r²SCAN gives Na3Bi in Fm-3m a cell volume per atom of 27 A^3/atom. r²SCAN gives NaFeSe2 in No. 122 a cell volume per atom of 26 A^3/atom. r2SCAN+U gives Co2O(SO4) in No. 141 a cell volume per atom of 11 A^3/atom. r²SCAN predicts that KNiS2 in No. 122 has a cell volume per atom of 23 A^3/atom. In the lab, ScF3 (Pm-3m) shows a volume of 16.15 Å³/atom (300 K, diffraction). r²SCAN gives scandium fluoride in No. 227 a cell volume per atom of 20 A^3/atom. r²SCAN gives PdTiF8 in No. 44 a cell volume per atom of 13 A^3/atom. r²SCAN gives Ba6Fe3Ge5Po5 in R-3m a cell volume per atom of 34 A^3/atom. r²SCAN predicts that Ba4SnS5 in R-3m has a cell volume per atom of 31 A^3/atom. r²SCAN predicts that rubidium lead fluoride in No. 33 has a cell volume per atom of 20 A^3/atom. r2SCAN+rVV10 gives Mg2Al2Te2S3 in No. 44 a cell volume per atom of 26 A^3/atom. r²SCAN gives LaCmO3 in No. 156 a cell volume per atom of 16 A^3/atom. r²SCAN predicts that Tb6IrGa in I222 has a cell volume per atom of 27 A^3/atom. r2SCAN+rVV10 predicts that CsRuCl6 in R-3m has a cell volume per atom of 28 A^3/atom. Experiment gives RbLuO2 (R-3m) a volume of 15.98 Å³/atom (diffraction). r2SCAN+rVV10 gives RbLuO2 in No. 166 a cell volume per atom of 16 A^3/atom. r²SCAN gives HfTi7C in No. 156 a cell volume per atom of 17 A^3/atom. r²SCAN gives TiBe2Si2 in No. 123 a cell volume per atom of 13 A^3/atom. When Ba2ZnS3 (Pnma) is measured, the volume is 26.74 Å³/atom (diffraction). r2SCAN+rVV10 gives Ba2ZnS3 in No. 62 a cell volume per atom of 26 A^3/atom. r²SCAN predicts that Ti3Ru4Rh2Sb3 in P-3m1 has a cell volume per atom of 16 A^3/atom. Measurements on NaCdAs (Pnma) find a volume of 22.71 Å³/atom (diffraction). r²SCAN predicts that NaCdAs in No. 62 has a cell volume per atom of 23 A^3/atom. When VPt (P4/mmm) is measured, the volume is 14.08 Å³/atom (diffraction). GGA-PBE predicts that VPt in P4/mmm has a cell volume per atom of 14 A^3/atom. r2SCAN+U gives Ba2FeTiO6 in No. 166 a cell volume per atom of 13 A^3/atom. r²SCAN gives Ti4Mn4H in No. 123 (non-spin-polarized) a cell volume per atom of 12 A^3/atom. r²SCAN gives Ba3Pb3V4O16 in No. 1 a cell volume per atom of 16 A^3/atom. r²SCAN gives LuNi2Bi in No. 225 a cell volume per atom of 17 A^3/atom.